First-principles data

[PBEsol+DMFT] CoNi3Al4 in Pmmm, lithium incorporated on the nickel sublattice (Li_Ni) (site 2 of 2), 1 in every 12 substituted: largest long-lived d-shell local moment in the paramagnetic state = 0.268 μ_B, highest instantaneous on-site magnetic moment of the d electrons = 1.343 μ_B
[r2SCAN+SOC] Y2VIr3 in R-3m, neutral iridium antisite on the vanadium site (Ir_V), cell size N_atoms = 24: average DOS within approximately ±0.4 eV of the Fermi level = 0.628 states/eV per atom
[r2SCAN meta-GGA] Ca3PdIn3Sn2(10-10) surface in P-62m, 19.6 Å thick film (remark: doubtful): average DOS within approximately ±0.2 eV of the Fermi level = 0.433 states/eV per atom
[HSE06 hybrid DFT] RbLiSnCl6 in P312: atomic volume = 31 Å³/atom
[PBEsol+SOC] rock-salt PbSe in Fm-3m, Pt substituting for Pb, 6.25% Pt (remark: doubtful): total spin moment per cell = 0.464 μ_B, maximum local spin moment = 0.141 μ_B, maximum absolute m_orb over all atomic sites = 0.082 μ_B
[HSE06 hybrid DFT] V2Mo5 in C2/m: theoretical E_gap = 0.0 eV
[HSE06 hybrid DFT] Ni3Sn2(10-11) surface in R-3m, 8.8 Å thick film: E_vac − EF = 4.4 eV
[r2SCAN meta-GGA] AuCu2Zn in F222: atomic volume = 14 Å³/atom
[r2SCAN meta-GGA] Ti3Zn2O in P4_132, aluminum incorporated on the zinc sublattice (Al_Zn), 1 in every 8 substituted: average DOS within approximately ±0.4 eV of the Fermi level = 0.790 states/eV per atom
[MACE-MPA-0 (machine-learned potential)] Lu4Te3O4 in C2/m: atomic volume = 19 Å³/atom
[WC] L10 CoNi(110) surface in P4/mmm, 8.6 Å thick film: average DOS within approximately ±0.2 eV of the Fermi level = 1.298 states/eV per atom, degree of spin polarisation around EF = -75.78 %, maximum local spin moment = 1.899 μ_B
[r2SCAN meta-GGA] ordered Sn0.4Ge0.6S0.2Te0.8 in Cm, gallium incorporated on the germanium sublattice (Ga_Ge) (6-fold site), 1 in every 9 substituted: lattice parameter a = 7.609 Å, b = 20.73 Å, c-axis lattice parameter = 4.543 Å, average distance from the dopant site to its 6 nearest neighbors = 3.092 Å, relative change in volume per atom = -1.505 %
[HSE06+D3(BJ)] Ta2W2O11 in R-3m, sheet, 1 layer: theoretical E_gap = 4.4 eV
[GGA-PBEsol] Ni2MnIn in Fm-3m: average DOS within approximately ±0.4 eV of the Fermi level = 0.678 states/eV per atom, degree of spin polarisation around EF = -30.82 %, maximum local spin moment = 3.472 μ_B; vs lab value: ordered moment = 3.7 μB (for Mn, 15 K, XMCD)
[mBEEF] LiAg2BiCl6 in R3: theoretical largest energy gap near the Fermi level = 3.437 eV, theoretical E_LUMO − E_HOMO = 3.437 eV
[HSE06 hybrid DFT] CdHg3ZnTe5 in R3m, (11-20) surface, 9.1 Å film: E_vac − E_VBM = 5.5 eV